Computed values

According to RPBE, a NaCl-type AsZr(100) slab has a RPBE ΔE$_{ads}$(*H) of 0.37 eV, an energy of adsorption of CO (GGA-RPBE) of -0.68 eV and a ΔE(*H) − ΔE(*CO) (GGA-RPBE) of 1.06 eV.
At the HSE (25% exact exchange in Si, 33% in Ge) defect energies in mass action level, silicon containing 10^20.34 boron atoms per cm³, grown in a 10^0 bar hydrogen atmosphere at 750 °C and then heat-treated at 500 °C shows a log10 of the free hole concentration p in cm⁻³ of 20.29 and a dopant supersaturation of 0.719 eV.
According to DFT-r2SCAN, Ag$_{2}$BaO$_{4}$ (space group I4$_{1}$/amd) has a magnetic moment per atom of 0.00 Bohr magnetons per atom.
At the DFT code (r2SCAN) level, TiC on 1.8 nm HfO2 and 0.7 nm SiO2, oxygen plane with 3 vacant, contact plane with 4 vacant, second plane with 3 N and 1 O shows a gate voltage at threshold of -0.382 V, a log₁₀ of the gate current density J$_{g}$ of -1.03 A/cm², a channel charge per unit area of 17.8 10¹²/cm² and a metal gate EWF of 3.82 eV.
According to r2SCAN+rVV10, Cl$_{2}$HgO$_{2}$Pb$_{2}$ (space group C2/m) has a magnetic moment per atom of 0.00 Bohr magnetons per atom.
At the DFT-PBE level, a BiN$_{2}$Th$_{2}$(001) slab (space group I4/mmm) shows a surface energy per unit area of 1.03 J m⁻².
According to DFT-r2SCAN, F$_{6}$KSiTl (space group F-43m) has a theoretical density of 4.51 g/cm³, a formation energy with respect to competing phases of 7 meV atom⁻¹ and a cohesive energy of 4.54 eV atom⁻¹.
At the r2SCAN+rVV10 level, an ordered Cd$_{0.5}$Zn$_{0.5}$O(110) slab (space group I-42d) shows an ionization potential of 5.84 eV.
According to DFT-r2SCAN, ordered Ga$_{0.5}$Al$_{0.5}$F$_{3}$ (space group R-3) has a cell volume per atom of 11.1 Å3/atom.
At the HSE06 defect energies in mass action level, 4H-SiC, doped with 10^17.5 cm⁻³ Al, grown at 1200 °C with anion share 1 and 10^−1 bar of hydrogen, annealed at 1200 °C (remark: hydrogen from H2 or its compound with the anion, whichever gives it the lower chemical potential) shows a log10 of the free hole concentration p in cm⁻³ of 16.71 and a dopant supersaturation of -0.605 eV.
According to r2SCAN+rVV10, VPt (space group P4/mmm) has an enthalpy of formation of -0.63 eV atom⁻¹.
According to r2SCAN+rVV10, a N$_{2}$SbTh$_{2}$(103) slab (space group I4/mmm) has a surface energy per unit area of 1.02 J m⁻².
At the DFT-r2SCAN level, Al$_{3}$GaRu$_{3}$Zn (space group P4mm) shows a cell volume per atom of 13.6 Å3/atom.
As measured, NiSb (P63/mmc) has a formation enthalpy of -66.2 kJ/mol (NiAs type, 298 K). According to DFT-r2SCAN, breithauptite (NiSb) (space group P6$_{3}$/mmc) has an enthalpy of formation of -0.26 eV atom⁻¹.
According to DFT-r2SCAN, BaP$_{2}$Pd$_{2}$ (space group P4/mmm) has a magnetic moment per atom of 0.00 Bohr magnetons per atom.
At the DD-r2SCANH with spin-orbit coupling level, K$_{2}$O$_{2}$Zn (space group Ibam) shows an energy by which the lowest direct gap exceeds the band gap with the DD-r2SCANH functional of 0.00 eV.
According to DFT-r2SCAN, AsNiSc (space group Pnma) has a lowest formation energy of an A$_{B}$ + B$_{A}$ antisite defect pair of 3.59 eV.
As measured, Bi2O7Ti2 (Fd-3m) has a band gap of 2.8 eV (pyrochlore, approximate). At the DFT-r2SCAN level, Bi$_{2}$O$_{7}$Ti$_{2}$ (space group Fd-3m) shows a calculated electronic band gap of 3.06 eV.
According to DFT-r2SCAN, CuTaF6 (space group P312) has a theoretical density of 5.45 g/cm³, a formation energy with respect to competing phases of 60 meV atom⁻¹ and a cohesive energy of 5.04 eV atom⁻¹.
At the DFT-r2SCAN level, F$_{3}$Ga (space group R-3c) shows a magnetic moment per atom of 0.00 Bohr magnetons per atom.
At the DFT code (PBEsol) level, Ge: germanium with 1 B and 1 N added, and 3 Ge removed, in charge state −1, structure 4b4f67 shows an E − E$_{start}$ of -0.14 eV.
At the DFT-r2SCAN level, BaF$_{6}$HgSr (space group P3m1) shows a cell volume per atom of 16.7 Å3/atom.
In experiments on CaLiO4P (P31c), the volume is 11.63 Å³/atom (diffraction). According to r2SCAN+rVV10, CaLiO$_{4}$P (space group I-4) has a cell volume per atom of 11.2 Å3/atom.
According to r2SCAN+rVV10, AgGaSTe (space group Cc) has an E$_{b}$ (hydrogenic acceptor) of 51.13 meV, an acceptor Bohr radius of 12.5 Å, a donor level depth E$_{C}$ − E$_{D}$ (hydrogenic model) of 15.36 meV, an effective donor Bohr radius a$_{D}$ of 43.2 Å and an effective static dielectric constant seen by a point charge of 10.8.
According to Golden-rule ionisation rates on PBE orbitals with energies corrected to HSE06, 3.3 µm of 3C-BN, doped to 7e15 cm⁻³ has a hole ionisation threshold energy of 7.93 eV.
According to DFT-r2SCAN, RbIr2Si2 (space group I4/mmm) has a theoretical density of 8.02 g/cm³, a cohesive energy of 5.37 eV atom⁻¹ and a DOS at the Fermi level of 0.363 per eV per atom.
At the VASP (PBEsol with hybrid band edges) level, CuI with 10^15.1 sulfur dopant atoms per cubic centimetre, synthesized at 200 °C with the anion share set to 0.68 shows a log10 of the free hole concentration p in cm⁻³ of 18.51, an acceptor ionisation energy of 0.327 eV, a log10 of the compensating charge density in cm⁻³ of 16.53, a log₁₀ of the solubility C$_{sol}$ in cm⁻³ of 16.20 and a dopant supersaturation of -0.0518 eV.
At the r2SCAN+rVV10 level, the (001) surface of TaO2F (space group P4/mmm) shows a surface energy per unit area of 0.73 J m⁻².
According to r2SCAN+rVV10, Cl$_{2}$La$_{2}$P (space group R-3m) has a theoretical density of 4.37 g/cm³, a formation energy with respect to competing phases of 3 meV atom⁻¹, a cohesive energy of 5.25 eV atom⁻¹ and a DOS at the Fermi level of 0.32 per eV per atom.
According to DFT-r2SCAN, ordered Hf$_{0.5}$Zr$_{0.5}$O$_{2}$ (space group P-4m2) has a calculated electronic band gap of 4.83 eV.
At the GW (G0W0@r2SCAN) level, F$_{3}$Sc (space group Pm-3m) shows a calculated electronic band gap of 11.70 eV.
At the HSE06 defect energies with mass action level, WS$_{2}$ with a MoS$_{2}$ content of 20% and tantalum doping of 10^20.55 cm⁻³, for a growth temperature of 1100 °C and an anion share of 0.7 (remark: in holes, at the solubility limit) shows a log10 doping limit (cm⁻³) of 20.75.